Calculated properties

Calculations on 1T-hafnium(IV) sulfide (ε_biaxial = -1%, strain plane (0001)) with PBE+D3(BJ) yield a calculated widest gap near the Fermi level of 0.774 eV and a calculated gap between filled and empty levels of 0.774 eV. When unstrained HfS2 (1T, CdI2-type, P-3m1) is measured, the band gap is 1.99 eV (300 K, optical absorption).
Calculations on a sheet of SiP with PBE0@PBE yield an ionization energy of 6.5 eV.
With PBE, we obtain for a (100) slab of D023 hafnium trialuminide (slab thickness = 9.8 Å) a density of states within about 0.2 eV of the Fermi level of 0.369 states/eV per atom.
With PBEsol, we obtain for a (001) slab of SbTe₂I (space group No. 51) (slab thickness = 17.0 Å) a surface energy of 0.2 J/m2.
With PBEsol, we obtain for HfZr₂TiN₄ (space group No. 160) an energy of formation of -2.0 eV/atom.
With MACE-MPA-0 (machine-learned potential), we obtain for zinc orthosilicate (space group No. 55) an energy of formation of -2.0 eV/atom. In experiments on Zn2SiO4 (R-3), the formation enthalpy is -1636.7 kJ/mol (298 K).
Calculations on a (001) slab of Ta₂TiC₃ (space group No. 139) (slab thickness = 13.2 Å) with r²SCAN yield a density of states within about 0.2 eV of the Fermi level of 0.307 states/eV per atom.
With PET-OMat-S (machine-learned potential), we obtain for a (11-20) slab of KNaI₂ (space group No. 166) (slab thickness = 4.7 Å) a surface energy of 0.1 J/m2.
With PBEsol, we obtain for Si3C (space group R3m) a volume of 14 Å³/atom.
With rev-vdW-DF2, we obtain for a (100) slab of niobium monoarsenide (space group No. 109) (slab thickness = 5.2 Å) (remark: doubtful: it includes the strain energy of another functional's geometry) a surface energy of 2.5 J/m2.
Calculations on a (001) slab of NaBiSe₂ (space group No. 227) (slab thickness = 6.0 Å) with HSE06@PBE yield a calculated band gap of 2.3 eV.
Calculations on a (010) slab of CeRhAs (space group No. 62) (slab thickness = 6.5 Å) with LDA yield an ionization energy of 3.8 eV.